Simulation summary

crystal, symmetry, theory, result, experimental value
Li2MgSi2O6, R-3, PBE, calculated smallest direct gap 3.838 eV, -
hcp Ru, P63/mmc, SCAN, volume 13.4 Å³ per atom, volume 13.57 Å³/atom (diffraction)